Calculated properties

1. Sn2Ge2H, atomically thin sheet, fluorine replacing the outermost hydrogen: rVV10 work function 7.41 eV
2. AuCu3-type YSn3(1 1 1) surface, film thickness 8.0 Å: DFT (r2SCAN) work function 4.06 eV
3. rock-salt SiC(0 0 1) surface in Fm-3m, film thickness 8.1 Å: DFT-LDA work function 4.87 eV [measured: SiC (phase not stated): work function = 3.5 eV (apparent (Richardson) work function, thermionic emission)]
4. white tin (Sn), (1 1 0) surface plane, film thickness 4.2 Å: DFT (PBEsol) work function 4.45 eV [measured: Sn (I41/amd): work function = 4.42 eV]
5. CoAuInBi in Pmn21, (010) surface, 21.3 Å film: DFT (PBEsol) work function 4.20 eV
6. orthorhombic Ni2GaBi(1 0 0) surface in Pmn2_1, film thickness 6.1 Å: DFT-LDA work function 4.68 eV
7. TiSi, (010) slab, thickness ≈ 13 Å: PW91 work function 3.58 eV
8. C49 ZrSi2(0 0 1) surface, film thickness 7.4 Å: DFT (PBE) work function 4.29 eV [measured: ZrSi2 (Cmcm): work function = 3.9 eV (approximate mid-value of reported values)]